Calculations on InSc3N4 [P-6m2] with r2SCAN yield a volume of 13.8 Å³/atom. With revPBE+D3, we obtain for Sr$_2$CaO$_3$ [P$\bar{3}$m1] (+2.4% biaxial strain in the (0001) plane) a volume of 16.7 Å³/atom. Calculations on WMoSSe$_3$ [P3m1] with PBE+D3(BJ) yield a volume of 19.2 Å³/atom. Calculations on HfSSe [Pm] (-1.5% biaxial strain in the (001) plane) with PBE+D3(BJ) yield a volume of 22.4 Å³/atom. With SevenNet-0 (machine-learned potential), we obtain for A15 Ta$_3$Au [Pm$\bar{3}$n] (-1.5% biaxial strain in the (110) plane) a volume of 17.9 Å³/atom. When unstrained Ta3Au (Pm-3n) is measured, the volume is 17.78 Å³/atom (diffraction). Calculations on 1T-tin(IV) selenide with PET-MAD-S 1.6+D3(BJ) (machine-learned potential) yield a volume of 26.1 Å³/atom. Experiment gives it a volume of 25.74 Å³/atom (diffraction). With revPBE, we obtain for In$_2$AlAs$_2$Sb [Imm2] a volume of 30.7 Å³/atom. Calculations on gallium(III) arsenide with PBEsol+D3(BJ) yield a volume of 22.0 Å³/atom. Experimentally, GaAs (F-43m) has a volume of 22.59 Å³/atom (diffraction). Calculations on vanadium monocarbide [P6$_3$/mmc] with PBE yield a volume of 10.6 Å³/atom. Experiment gives VC (Fm-3m) a volume of 9.14 Å³/atom (diffraction). Calculations on Ba$_2$ZrTiO$_6$ [P4mm] (-1.2% biaxial strain in the (001) plane) with rigid-ion Morse (force field) (remark: doubtful) yield a volume of 13.6 Å³/atom. With PBEsol, we obtain for VMoSi$_4$ [C2/m] a volume of 12.9 Å³/atom. With r2SCAN, we obtain for Co [Fm-3m] a volume of 10.8 Å³/atom. Experimentally, it has a volume of 11.13 Å³/atom (diffraction). With r2SCAN, we obtain for K$_2$PtC$_2$ [P$\bar{3}$m1] a volume of 23.8 Å³/atom. Calculations on InGaAlP3 [P3m1] with MACE-MPA-0 (machine-learned potential) yield a volume of 22.7 Å³/atom. Calculations on Sn5OSe4 [I4/mmm] with PBEsol yield a volume of 24.4 Å³/atom. Calculations on GaInO3 [R3c] (-1.5% biaxial strain in the (0001) plane) with CHGNet 0.3.0+D3(BJ) (machine-learned potential) yield a volume of 11.1 Å³/atom. Measurements on unstrained GaInO3 (P63/mmc) find a volume of 11.42 Å³/atom (diffraction). With PBE+D3(BJ), we obtain for Nb$_2$S$_2$TeSe [R3m] (+0.75% biaxial strain in the (0001) plane) a volume of 21.0 Å³/atom. Calculations on SnSi$_5$C$_6$ [P3m1] (-2.4% biaxial strain in the (0001) plane) with PBE yield a volume of 10.9 Å³/atom. With PBEsol, we obtain for LaRu$_3$Si$_2$ [P6/mmm] a volume of 16.3 Å³/atom. When LaRu3Si2 (P63/m) is measured, the volume is 16.55 Å³/atom (diffraction). With PBEsol, we obtain for HfTi$_3$O$_8$ [Pmmm] (+1.6% uniaxial strain along [010]) a volume of 11.1 Å³/atom. Calculations on Cd5HgS6 [P3m1] with Stillinger-Weber (force field) yield a volume of 24.9 Å³/atom. With PBE, we obtain for Zn$_4$Sn$_2$SiGeO$_{12}$ [R3] (at 10 GPa) a volume of 10.0 Å³/atom. With PBEsol, we obtain for HfTiO4 [I-4m2] (+2% biaxial strain in the (001) plane) a volume of 12.7 Å³/atom. With PBE, we obtain for hexagonal Ni2AsBr [P-6m2] (at 5 GPa) a volume of 15.8 Å³/atom.